Simulation summary

Formula	Space group	System	Functional	Remark	Result	expt.
AlBAsSb	R3m	-	GGA-PBE	-	unit cell dimension a 3.876 angstrom; c 19.90 angstrom; density ρ 4.512 g/cm³; average nearest-neighbor distance ⟨dNN⟩ 2.345 angstrom; minimum nearest-neighbour distance 2.291 angstrom	-
Ga4AlAs5	Cm	-	LDA	-	mean atomic volume 22.3 A^3/atom	-
PtIn2	Fm-3m	Au substitutional on Pt, substitution level 1/8	GGA-PBEsol	-	electronic density of states near the Fermi level (within about 0.4 eV) 0.405 states/eV per atom	-
TiSSe	P63mc	sheet, 2 layers	LDA	doubtful	VBM depth below vacuum 6.25 eV	-
Cd2Zn4S3Te2Se	Cm	-	PW91	doubtful: it includes the strain energy of another functional's geometry	energy of mixing ΔE_mix (reference states: Cd2Zn4S3Te3 and Cd2Zn4S3Se3, both in space group Cm) 23.08 meV per atom	-
(11-20) ordered PbS0.5Se0.5 surface	R-3m	4.2 Å slab	HSE	-	VBM depth below vacuum 5.24 eV	-
NaBiS2	R-3m	neutral S antisite on the Bi site, 28-atom supercell	HSE06+D3(BJ)	doubtful	calculated widest gap in the density of states around EF 1.000 eV	NaBiS2 (alloy, Fm-3m): band gap = 1.4 eV (nanostructure, optical absorption)
(0 1 0) Ag2PdO2 surface	Immm	6.8 Å slab	r²SCAN	-	work function 4.95 eV	-
(10-10) V3CN2 surface	P-3m1	10.1 Å slab	LDA	-	work function 4.64 eV	-
(1 0 0) NbW surface	Cmmm	8.0 Å slab	GGA-PBEsol	-	work function 3.98 eV	-
Ti3CN2	Immm	-	GGA-PBEsol	-	mean atomic volume 9.5 A^3/atom	-
Si2GeC	P-4m2	-	GGA-PBEsol	doubtful: the cell and its end members may not have kept one structure	energy of mixing ΔE_mix (reference states: SiC and SiGe, both in space group F-43m) 411.2 meV per atom	-
Al3In	Pm-3m	-	GGA-PBEsol	-	electronic density of states near the Fermi level (within about 0.4 eV) 0.442 states/eV per atom; mixing energy relative to Al and In in the Fm-3m structure 135.0 meV per atom	-
CrNb2CN2	Immm	(001) surface, 4.6 Å film	GGA-PBEsol	-	calculated bandgap 0.00 eV	-
WTaSeTe3	P3m1	vanadium substitutional on W, substitution level 1/4	LDA	doubtful: it includes the strain energy of another functional's geometry	ΔE_sub -0.77 eV	-
ordered InSe0.5S0.5	R3m	sheet, 1-layer-thick film	LDA	-	electron effective mass 0.19 mₑ	-
(11-20) ordered AlP0.5As0.5 surface	R3m	7.9 Å slab	r²SCAN	-	VBM depth below vacuum 5.85 eV	-
(0 1 0) ordered K0.5Li0.5AuS surface	Amm2	11.7 Å slab	HSE06@PBE	doubtful: the cells may differ in a second way, such as a distortion that only some of them made, so their differences needn't come from the stated change	E_vac − E_CBM 2.46 eV	-
SnC	P63mc	neutral C vacancy (site 4 of 4), 48-atom cell	r2SCAN+D3(BJ)-ATM	doubtful	net μ_spin per cell 0.250 μB; largest on-site spin moment 0.011 μB	-
ordered Sn0.5Ge0.5SSe	Pm	-	r2SCAN+rVV10	-	electron effective mass 0.41 mₑ	-
Ga2Al3As5	Cm	Ge substituting for Ga (site 1 of 2), 1 in 6	r²SCAN	doubtful	unit cell dimension a 6.988 angstrom; c 16.52 angstrom	-
(11-20) MgBeO2 surface	P3m1	10.5 Å slab	HSE06@PBE	-	VBM depth below vacuum 6.58 eV	-
NiCuAl2	P4/mmm	(110) surface, 8.2 Å film	GGA-PBEsol	-	average nearest-neighbor distance ⟨dNN⟩ 2.463 angstrom; slab thickness d between the centres of the outermost atoms 6.319 angstrom; minimum nearest-neighbour distance 2.384 angstrom	-
TlSe	I4/mcm	(101) surface, 10.3 Å film	HSE	-	calculated bandgap 1.12 eV	bulk TlSe (I4/mcm): band gap = 0.74 eV (298 K)
(11-20) Ni4InSb surface	P-6m2	6.4 Å slab	GGA-PBE	-	surface energy 1.04 J/m²	-
(1 0 0) InBi surface	P4/nmm	4.9 Å slab	GGA-PBEsol	-	surface energy 0.41 J/m²	-
HfMoS3Te	P3m1	neutral missing Te atom, 24-atom supercell	rev-vdW-DF2	doubtful	electronic density of states near the Fermi level (within about 0.4 eV) 0.408 states/eV per atom	-
(1 1 1) Fe surface	Fm-3m	5.9 Å slab	EAM (force field)	-	surface energy 1.43 J/m²	Fe (phase not stated): mean surface energy = 2.1 J/m² (generally measured just below melting point)
InGaZnO4	R3m	Cd substitutional on Ga, substitution level 1/4	r²SCAN	-	net μ_spin per cell 1 μB; largest on-site spin moment 0.261 μB	-
ThCo2Sn2	P4/nmm	-	GGA-PBEsol	-	minimum optical phonon frequency ω_min at the Γ point (imaginary modes negative) 19.00 cm^-1	-
Na2ReI6	R-3	sheet, 2L	PBE0@PBE	-	net spin moment 0.33 μB per atom	-
cementite (Fe3C)	Pnma	-	GGA-PBE	-	mean atomic volume 9.5 A^3/atom	volume = 9.67 Å³/atom (120 K, diffraction)